{"formula": "hexagonal close-packed ruthenium", "xc": "optB86b-vdW", "density of states within about 0.2 eV of the Fermi level [states/eV per atom]": 0.820, "mean Fermi velocity [10⁵ m/s]": 6.430, "shear modulus (Hill average) [GPa]": 207.6, "Young's modulus (Hill average) [GPa]": 516.2, "elastic constant C11 [GPa]": 602.9, "elastic constant C12 [GPa]": 193.9, "experimental value": "shear modulus 172.6 GPa, Young's modulus 414 GPa (annealed), C11 563 GPa, C12 187.4 GPa (hexagonal, single crystal, 293 K, ultrasonic)"}
{"formula": "TiTaNb2", "sg": "Pmmm", "xc": "PBEsol", "density of states within about 0.2 eV of the Fermi level [states/eV per atom]": 1.623, "mean Fermi velocity [10⁵ m/s]": 4.101}
{"formula": "TiWCo6", "sg": "No. 123", "xc": "LDA", "density of states within about 0.2 eV of the Fermi level [states/eV per atom]": 1.028}
{"formula": "Co3PtSi4", "sg": "No. 146", "case": "+2% uniaxial strain along [0001]", "xc": "PBEsol", "density of states within about 0.2 eV of the Fermi level [states/eV per atom]": 0.443}
{"formula": "MnSe", "case": "sheet, on the lattice of FeSe", "xc": "LDA", "remark": "doubtful", "density of states within about 0.2 eV of the Fermi level [states/eV per atom]": 0.589, "spin polarisation near the Fermi level [%]": -5.07}
{"formula": "WSiC2", "sg": "Pmn21", "case": "+0.75% biaxial strain in the (010) plane", "xc": "LDA", "density of states within about 0.2 eV of the Fermi level [states/eV per atom]": 0.438}
{"formula": "Pd3Fe", "sg": "No. 166", "xc": "PBEsol", "density of states within about 0.2 eV of the Fermi level [states/eV per atom]": 0.947, "mean Fermi velocity [10⁵ m/s]": 3.742, "spin polarisation near the Fermi level [%]": -28.22, "largest spin moment on one atom [μB]": 3.043, "experimental value": "Pd3Fe (AuCu3 type, Pm-3m): ordered moment 2.73 μB (for Fe, literature value, atomic order possibly incomplete)"}
{"formula": "Si5C3Ge2", "sg": "No. 8", "case": "+3.6% uniaxial strain along [001]", "xc": "rev-vdW-DF2", "density of states within about 0.2 eV of the Fermi level [states/eV per atom]": 0.232}
{"formula": "Sn2Se3Te", "sg": "No. 156", "xc": "PBE+D3(BJ)", "density of states within about 0.2 eV of the Fermi level [states/eV per atom]": 0.513}
{"formula": "RuCo3Ni", "sg": "No. 160", "xc": "r2SCAN", "density of states within about 0.2 eV of the Fermi level [states/eV per atom]": 0.997, "spin polarisation near the Fermi level [%]": -30.42, "largest spin moment on one atom [μB]": 1.939}
{"formula": "MnFe2Ni3", "sg": "No. 10", "xc": "WC", "density of states within about 0.2 eV of the Fermi level [states/eV per atom]": 1.011, "spin polarisation near the Fermi level [%]": 24.85, "largest spin moment on one atom [μB]": 2.409}
{"formula": "LaNi3B2", "sg": "No. 191", "case": "on the lattice of LaRh3B2", "xc": "PBEsol", "density of states within about 0.2 eV of the Fermi level [states/eV per atom]": 0.825, "largest spin moment on one atom [μB]": 0.000}
{"formula": "ZnSiN2", "sg": "P-6m2", "case": "at 12 GPa", "xc": "r²SCAN+D3(BJ)", "density of states within about 0.2 eV of the Fermi level [states/eV per atom]": 0.236, "mean Fermi velocity [10⁵ m/s]": 5.494}
{"formula": "silver (Ag)", "sg": "No. 225", "case": "+1.2% uniaxial strain along [110]", "xc": "PBEsol", "remark": "doubtful: the differences between the cells may be largely numerical noise or rounding", "density of states within about 0.2 eV of the Fermi level [states/eV per atom]": 0.278, "mean Fermi velocity [10⁵ m/s]": 13.85}
{"formula": "IrPt3Si4", "sg": "Pm", "case": "+4.5% shear strain between [001] and [010]", "xc": "PBE", "density of states within about 0.2 eV of the Fermi level [states/eV per atom]": 0.249, "energy relative to the unstrained cell [meV/atom]": 9.763, "shear stress [GPa]": 4.564}
{"formula": "W3MoRu2", "sg": "No. 38", "case": "at 16 GPa", "xc": "LDA (VWN)", "density of states within about 0.2 eV of the Fermi level [states/eV per atom]": 0.792}